How well do first-principles methods describe C14H14N12O6Zn (P-1)?

Volume. Calculations give 9.53 Å³/atom with r2SCAN+rVV10. In the lab it is 10.24 Å³/atom (291 K, diffraction).